Calculated properties

Calculations on HgCs2F4 (space group I4/mmm) (P = 2 GPa) with PBE+D4 yield a hole mass (harmonic mean over directions) of 0.815 m_e.
With GGA-PBE, we obtain for NbTiN2 (space group P4/mmm) (+0.5% [110] uniaxial strain) a mean transverse strain of -0.075 %.
With GGA-PBE, we obtain for Sn2Ni8ZrBa (space group Cmmm) a density of states within about 0.4 eV of the Fermi level of 0.938 states/eV per atom.
With PBE+D3, we obtain for AlGaAsSb (space group R3m) an energy of formation of -0.2 eV per atom.
With PBE+D3(BJ), we obtain for InTe (indium monotelluride) (space group Fm-3m) ((001) biaxial strain, ε = -3.6%) a volume of 28 Å³ per atom. In the lab, unstrained InTe (Fm-3m) shows a volume of 29.22 Å³/atom (diffraction).
With r²SCAN, we obtain for NbTiO4 (space group Pmma) (-0.75% [010] uniaxial strain) a volume of 18 Å³ per atom.
With LDA+SOC, we obtain for Cu2AgNi (space group P21/m) ((010) biaxial strain, ε = -1%) a density of states within about 0.2 eV of the Fermi level of 0.499 states/eV per atom.
With MACE-MPA-0 (machine-learned potential), we obtain for Mn4AsP3 (space group P-6m2) (remark: doubtful: it relaxed to a cell whose proportions differ from the given one's by over 8%) a lowest optical phonon at the zone centre (negative if imaginary) of 117.8 cm⁻¹.
Calculations on Ga7BAs8 (space group Pm) with HSE06@PBE yield a calculated smallest direct gap of 1.129 eV.
With GGA-PBE, we obtain for Ni7Co2Fe2Mn (space group Pmmm) ((001) biaxial strain, ε = -1%) a volume of 11 Å³ per atom.
With GGA-PBEsol, we obtain for CdPbTe2 (space group R-3m) a volume of 30 Å³ per atom.
With r²SCAN, we obtain for Mn2Sc2N3Cl3 (space group P-6m2) (remark: doubtful: it includes the strain energy of another functional's geometry) an energy of formation of -1.1 eV per atom.
Calculations on MoNb5N6 (space group P-6m2) with PET-OMat-S (machine-learned potential) yield an energy of formation of -1.0 eV per atom.
With GGA-PBE, we obtain for NiPtNb2Si2 (space group P21/m) a density of states within about 0.4 eV of the Fermi level of 0.522 states/eV per atom.
Calculations on GeSi5 (space group I-4m2) (P = 2 GPa) with GGA-PBEsol yield a change in volume of -2.104 %.
With GGA-PBEsol, we obtain for Pb3CdSn2Te6 (space group Cmmm) a volume of 31 Å³ per atom.
With GGA-PBEsol, we obtain for Bi2Na (space group Fd-3m) (remark: doubtful) an energy of formation of -0.1 eV per atom.
Calculations on GeSi4C (space group P3m1) ((0001) biaxial strain, ε = +2%) with GGA-PBEsol (remark: doubtful) yield an energy relative to the unstrained cell of 7.694 meV/atom.
With GFN1-xTB (tight binding), we obtain for SnSi5N8 (space group Pm) a volume of 12 Å³ per atom.
With GGA-PBE, we obtain for Cr4Hf9P (space group P63/mmc) a lattice constant a of 8.473 Å and a lattice constant c of 8.310 Å.
Calculations on Sr2LaTaAs4 (space group C2/m) with GGA-PBE yield a shortest distance from Sr to its first shell of neighbours of 3.097 Å and a longest distance from Sr to its first shell of neighbours of 3.236 Å.
Calculations on Ti5HfN6 (space group P-6m2) with rSCAN yield a density of states within about 0.4 eV of the Fermi level of 0.340 states/eV per atom.
With GGA-PBEsol, we obtain for CaFCl (space group P63/mmc) a calculated smallest direct gap of 5.403 eV.
Calculations on Zr2ScLiO6 (space group C2/m) with r²SCAN yield a hole mass (harmonic mean over directions) of 1.433 m_e.